## Lu5Ni2Sb [I4/mcm, no. 140]
r2SCAN meta-GGA results
net magnetic moment: 0.00 μB per atom

## Rb3Cu4Se4 [C2/m, no. 12]
GGA-PBE results
net magnetic moment: 0.00 μB per atom

## HoNi4Sb2 [P42/mnm, no. 136]
r2SCAN meta-GGA results
formation energy: -0.41 eV per atom

## ZrAl3-type Pd3Tl, B interstitial defect
r2SCAN meta-GGA results
binding energy of one added B atom: 0.97 eV
volume that one added B atom takes up: 9.2 Å³
change of the cell's net moment with one B atom added: 0.00 μB

## LiCaPtSb [F-43m]
r2SCAN meta-GGA results
volume: 19.1 Å³ per atom

## AgScP2S6 [P-31c]
HSE06+D3 results
formation energy: -0.79 eV per atom

## WSi(102) slab [P4/nmm, no. 129]
GGA-PBE results
surface energy: 2.56 J/m²

## CsLa4Sb2 [P4/mmm]
GGA-PBE results
formation energy: -0.63 eV per atom

## Ta2NbCl7 [I4/mmm, no. 139]
HSE06 hybrid DFT results
computed least direct gap: 1.21 eV

## Si: silicon with 1 C and 2 Si added, in charge state +2, structure 3d76c9
PBEsol results
energy from the start: -0.96 eV

## KNaBa2V2O8 [P-3m1, no. 164]
r2SCAN meta-GGA results
density: 4.17 g/cm³
energy above competing phases: 37 meV/atom
cohesive energy: 5.53 eV/atom

## Pt/MgSe(1 ML)/InP(110)
PBE results
electron barrier: 1.13 eV
log10 of the density of mid-gap states: 14.04 per eV and cm²
work of separation: 1.29 J/m²

## LaPdAl2(010) slab [Cmcm, no. 63]
RPBE results
remark: on (010), with the saddle 0.59 eV below the gas
barrier to splitting gaseous N2 in RPBE: 0.00 eV

## LiPbI3 (lithium lead triiodide) [P3m1, no. 156]
r²SCAN+rVV10 results
density: 5.12 g/cm³
energy above competing phases: 36 meV/atom
cohesive energy: 2.77 eV/atom

## CaAc3 [Pm-3m, no. 221]
GGA-PBE results
volume: 44.1 Å³ per atom

## LiInF4 [Pbcn, no. 60]
r²SCAN+rVV10, averaged at 300 K results
mean hole mass: 9.36 mₑ

## ZrGaSb [P4/nmm]
r2SCAN meta-GGA results
formation energy: -0.51 eV per atom

## ZnAl2Se4 [Fd-3m]
HSE06 hybrid DFT results
computed least direct gap: 2.57 eV
measured: ZnAl2Se4 (I-4): band gap = 3.52 eV (13 K, optical energy gap)

## Ra2Pd2PtTl(10-1) slab [Cm, no. 8]
r2SCAN meta-GGA results
surface energy: 0.41 J/m²

## Zn2GaSe3I [P1, no. 1]
HSE06 hybrid DFT results
computed band gap: 2.50 eV

## trigonal dilithium hexafluorozirconate
r2SCAN meta-GGA results
volume: 10.9 Å³ per atom
measured: volume = 11.09 Å³/atom (diffraction)

## K4NaAlS4 [I-4]
GGA-PBE results
formation energy: -1.15 eV per atom

## HgW2Te4 [Pm, no. 6]
vdW-DF3-opt2 results
density: 9.12 g/cm³
energy above competing phases: 40 meV/atom
states at Fermi level: 0.13 per eV per atom

## rhombohedral perovskite BiAlO3
r²SCAN+D4 results
holes' least distance to the next band, among the states near their edge: 0.27 eV
hole mass in the lightest direction: 2.36 mₑ
hole mass in the heaviest direction: 2.74 mₑ
holes' distance to the next band at their edge: 0.71 eV